Computed values

crystal; symmetry; system; theory; remark; volume per atom [A^3/atom]; experiment
monoclinic Pd2PtCoSi4; Pm, #6; -2% uniaxial strain along [010]; GGA-PBEsol; -; 13.8; -
orthorhombic SnPbSSe; Amm2, #38; at 6 GPa; GGA-PBEsol; -; 22.9; -
trigonal MoWN2; P-3m1, #164; -1.5% uniaxial strain along [1-100]; GGA-PBE; -; 10.1; -
cubic ZnNi4Zr; F-43m, #216; -1.6% uniaxial strain along [001]; SevenNet-0 (machine-learned potential); -; 12.9; -
Ag3Cu3Sn2; Pm; -; PET-OMAD-S (machine-learned potential); -; 16.1; -
hexagonal NbSSe; P-6m2, #187; -; GFN1-xTB (tight binding); -; 16.6; -
tetragonal AlCu; P4/mmm, #123; -; PET-MAD-S 1.6 (machine-learned potential); doubtful: it relaxed to a cell whose proportions differ from the given one's by over 8%; 12.9; AlCu (C2/m): volume = 14.03 Å³/atom (diffraction)
monoclinic Zn2MgO3; C2/m, #12; +1.5% biaxial strain in the (001) plane; MACE-MPA-0 (machine-learned potential); -; 10.2; -
monoclinic CuLi2TeS3I; Cm, #8; -; GGA-PBE; -; 24.2; -
orthorhombic Cr3ZrN4; Cmmm, #65; at 3 GPa; GGA-PBE; -; 9.7; -
trigonal Mg2STe; P3m1, #156; at 1.5 GPa; PET-OMat-S (machine-learned potential); -; 27.4; -
Mg2InGa3O8; R-3m; -; SevenNet-l3i5 (machine-learned potential); -; 11.4; -
monoclinic CrLiS2; C2/m, #12; +1% uniaxial strain along [001]; MACE-MPA-0 (machine-learned potential); -; 16.1; unstrained CrLiS2 (P-3m1): volume = 15.57 Å³/atom (diffraction)
Li2TaAsO6; R-3; -; GGA-PBEsol; -; 9.6; -
trigonal NiCoRuGe6; P3m1, #156; -; GGA-PBEsol; -; 15.4; -
tetragonal ZrCe3O8; P4/mmm, #123; -; r²SCAN; -; 12.8; -
tetragonal W2SiN; P4/mmm, #123; -; GGA-PBE; -; 13.2; -
tetragonal Li3AgH8N4; I-4, #82; -; AM05; -; 8.6; -
tetragonal SnC3; P-4m2, #115; -0.8% uniaxial strain along [001]; GGA-PBE; -; 10.3; -
ZrRu2N3; I4/mmm; -; MACE-MPA-0 (machine-learned potential); -; 11.3; -
tetragonal VBiO4; P4/nbm, #125; -; GGA-PBEsol; -; 12.5; VBiO4 (Pbcn): volume = 13.51 Å³/atom (diffraction)
InBiF4; Cmmm; -; SevenNet-l3i5 (machine-learned potential); -; 21.7; -
rhombohedral Sn3Hf3N8; R-3m, #166; -; PET-MAD-S 1.6 (machine-learned potential); -; 13.1; -
tetragonal NbScBa2O6; P4/mmm, #123; +3% uniaxial strain along [110]; GGA-PBEsol; -; 14.0; -
orthorhombic Mo2NbTi; Imm2, #44; -0.75% biaxial strain in the (001) plane; SevenNet-0 (machine-learned potential); -; 16.5; -
monoclinic Pt2GeSi; P2_1/m, #11; +1.5% biaxial strain in the (010) plane; PET-OMat-S (machine-learned potential); -; 16.3; -
rhombohedral Re15Eu2Ge2; R-3m, #166; -; PBE+U; -; 17.2; -
orthorhombic Sn2Cs2Br3I3; Pmmm, #47; -; GGA-PBE; -; 45.7; -
trigonal Al2Nb3Ti3C4; P3m1, #156; -2% uniaxial strain along [11-20]; PET-MAD-S 1.6 (machine-learned potential); -; 12.8; -
cubic FePd; Pm-3m, #221; -; LDA; not the ground state; 13.0; -
tetragonal Ga2Pd; I4/mcm, #140; -; GGA-PBE; -; 16.9; -
monoclinic MoW3S2Te6; Pm, #6; +1% biaxial strain in the (001) plane; PBE+D3(BJ); -; 23.2; -